DFT results

[PET-OMat-S (machine-learned potential)] CsMgI3 (cesium magnesium iodide) (space group No. 194): atomic volume = 43.6 Å³/atom
[PET-OMAD-S (machine-learned potential)] Si2GeSn (space group No. 156): atomic volume = 24.0 Å³/atom
[SevenNet-l3i5 (machine-learned potential)] B7P2Bi3Sb2 (space group No. 160), at 5 GPa: atomic volume = 16.5 Å³/atom
[hybrid DFT (HSE06)] HfMnAu4 (space group C2/m): atomic volume = 17.9 Å³/atom
[GAM] HfTiFe4 (space group No. 216) (remark: doubtful): atomic volume = 14.3 Å³/atom
[hybrid DFT (HSE06)] MgLaAuGe2 (space group No. 119): atomic volume = 21.1 Å³/atom
[MEAM (force field)] MnCoNi4 (space group Pmm2), at 20 GPa: atomic volume = 10.3 Å³/atom
[MS2] CaSrAgGa (space group No. 216): atomic volume = 27.1 Å³/atom
[r²SCAN+D3(BJ)] Ba3Sc2S6 (space group I4/mmm): atomic volume = 27.3 Å³/atom
[DFT (PBEsol)] Co2NbSi2 (space group I4/mmm), +0.8% biaxial strain in the (100) plane: atomic volume = 12.6 Å³/atom
[DFT (PBEsol)] Na2TlInI4 (space group No. 10): atomic volume = 36.7 Å³/atom
[MEAM (force field)] fluorite-type platinum dialuminide (space group No. 225): atomic volume = 17.6 Å³/atom [experimental value: volume = 17.20 Å³/atom (diffraction)]
[DFT (LDA)] HfZrPtS6 (space group No. 156), biaxially strained by +1.5% in the (0001) plane: atomic volume = 19.8 Å³/atom
[DFT (LDA)] Mg2YPd2 (space group No. 139): atomic volume = 19.1 Å³/atom
[PET-OMAD-S+D3(BJ) (machine-learned potential)] SiCl3 (space group No. 148), at 8 GPa: atomic volume = 19.9 Å³/atom
[DFT (LDA)] Hf3ZrCN3 (space group No. 123): atomic volume = 11.5 Å³/atom
[DFT (PBEsol)] Ta2NbRuN4 (space group No. 25): atomic volume = 10.5 Å³/atom
[rev-vdW-DF2] ZrWAg (space group No. 129): atomic volume = 18.2 Å³/atom
[PET-OMat-S+D3(BJ) (machine-learned potential)] CuBiS2 (space group Pnma), -0.8% uniaxial strain along [001]: atomic volume = 21.2 Å³/atom [experimental value: unstrained CuBiS2 (Pnma): volume = 21.81 Å³/atom (diffraction)]
[hybrid DFT (HSE06)] Hf2Pb (space group No. 139): atomic volume = 22.5 Å³/atom
[PET-OMAD-S (machine-learned potential)] Ga2Al2As3Sb (space group No. 5): atomic volume = 24.2 Å³/atom
[AM05] GeTe2 (germanium ditelluride) (space group No. 140): atomic volume = 27.6 Å³/atom
[DFT (r2SCAN)] Gd2BiO2 (space group I4/mmm), +1% uniaxial strain along [001]: atomic volume = 21.0 Å³/atom
[DFT (LDA)] LiPdAl2 (space group Fm-3m): atomic volume = 13.5 Å³/atom [experimental value: volume = 13.81 Å³/atom (diffraction)]